Simulation summary

LiGaO2 (#33), on the r2SCAN+rVV10 structure; r2SCAN; electronic permittivity: 3.11; vs experiment: electronic permittivity = 2.93 (along b, by spectroscopic ellipsometry)
CsGdCdSe3 (Cmcm); optB86b-vdW; spin moment of Gd: 6.89 μB
B2 ScCu (#221); BEEF-vdW, with its ensemble's spread; formation energy: -0.29 eV/atom
Ni2ZrSn (#225); vdW-DF3-opt2; lattice constant a: 6.269 Å; vs experiment: a = 6.266 Å (diffraction)
B2 CoAl (Pm-3m); optB88-vdW; net magnetic moment: 0.00 μB/atom
cubic Laves phase LaPt2; LDA; net magnetic moment: 0.00 μB/atom
La2Ti2O7 (P21); HSE06+D3; volume: 12.3 Å³/atom; vs experiment: volume = 12.65 Å³/atom (diffraction)
zircon-type HoVO4; AM05; volume: 13.0 Å³/atom; vs experiment: volume = 12.98 Å³/atom (diffraction)
Hg3AsS4Br (P63mc); r2SCAN+D4; lattice constant a: 7.487 Å; lattice constant c: 9.382 Å; vs experiment: a = 7.437, c = 9.347 Å (single crystal, 293 K, single-crystal X-ray diffraction)
L21 Co2TiAl; AM05; spin moment of Co: 0.51 μB; vs experiment: ordered moment = 0.35 μB (for Co)
LaNi12B6 (#36); LDA; spin moment of Ni: 0.00 μB
Cs2HfF6 (#164); vdW-DF3-opt2; formation energy: -3.60 eV/atom
Li2Pt3B (#212); r2SCAN; cohesive energy: 5.00 eV per atom
Rb2CuVS4 (#70); PBEsol; formation energy: -1.04 eV/atom
orthorhombic LaScO3, on the r2SCAN structure; HISS; theoretical least direct gap: 6.78 eV; vs experiment: band gap = 6.0 eV (onset of optical conductivity)
delafossite CuFeO2 (#166); vdW-DF2; volume: 12.4 Å³/atom; vs experiment: volume = 11.41 Å³/atom (diffraction)
rhombohedral KIO3; r2SCAN+rVV10, corrected for spin-orbit coupling; theoretical band gap: 2.52 eV; vs experiment: KIO3 (P1): optical gap = 4.02 eV (single crystal, 298 K, optical absorption edge)
cubic BaZrO3; r2SCANh; electronic permittivity: 4.28; vs experiment: electronic permittivity = 4
BaEu2ZnO5 (#62); revPBE+D3; lattice constant a: 12.529 Å; lattice constant b: 5.788 Å; lattice constant c: 7.220 Å; vs experiment: a = 12.536, b = 5.791, c = 7.179 Å (powder X-ray Rietveld refinement, on the paper's own axes)
C15 HfV2; revTPSS; net magnetic moment: 0.00 μB/atom
Ti3SiC2 (P63/mmc); OFR2; isotropic shear modulus: 144 GPa; isotropic Young's modulus: 345 GPa; isotropic Poisson's ratio: 0.202; elastic constant C11: 377 GPa; elastic constant C12: 91.6 GPa; elastic constant C13: 108 GPa; vs experiment: shear modulus = 139 GPa, Young's modulus = 343 GPa (300 K, resonant ultrasound spectroscopy), Poisson's ratio = 0.192 (polycrystal, 298 K, resonant ultrasound spectroscopy)
V2C (Pbcn); revTPSS; longitudinal speed of sound: 8.54 km/s; transverse speed of sound: 4.65 km/s; Debye temperature: 700 K; vs experiment: VC0.5 (alloy, orthorhombic, Pbcn): Debye temperature = 490 K (calorimetric)
V2GeC (P63/mmc); vdW-DF3-opt2; volume: 11.7 Å³/atom
chalcopyrite ZnSnAs2; LDA; bulk modulus: 66 GPa
Li2Mo2O5(SeO3)2 (#31); PBEsol; lattice constant a: 8.274 Å; lattice constant b: 16.689 Å; lattice constant c: 19.274 Å
α-Li3N; r2SCAN+D3; theoretical band gap: 1.57 eV; vs experiment: band gap = 2.2 eV (300 K)
NaCl-type TmTe, 4f electrons in the valence, on the r2SCAN+U structure; B3LYP; theoretical band gap: 1.01 eV; vs experiment: band gap = 0.35 eV
CsYTe3O8 (#148); HSE06; theoretical band gap: 4.70 eV
sulvanite (Cu3VS4); r2SCAN0; theoretical least direct gap: 3.26 eV
orthorhombic perovskite NdScO3; HSE06+D3; volume: 12.6 Å³/atom; vs experiment: volume = 12.91 Å³/atom (diffraction)
AlB2-type ZrB2; r2SCAN+D4; isotropic shear modulus: 243 GPa; isotropic Young's modulus: 549 GPa; isotropic Poisson's ratio: 0.130; elastic constant C11: 588 GPa; elastic constant C12: 55.4 GPa; elastic constant C13: 123 GPa; vs experiment: shear modulus = 221.2 GPa, Young's modulus = 489 GPa, Poisson's ratio = 0.144 (AlB2 type), C11 = 567.8 GPa (single crystal, 300 K), C12 = 56.9 GPa (single crystal, 300 K), C13 = 121 GPa (hexagonal)
Pd3P2S8 (#164), on the r2SCAN+rVV10 structure; HSE06 with spin-orbit coupling; theoretical band gap: 2.54 eV; vs experiment: optical gap = 2.2 eV (approximate value)